Simulation summary

crystal, symmetry, method, bulk modulus [GPa], experiment
Pd, Fm-3m, LDA, 226, bulk modulus 181 GPa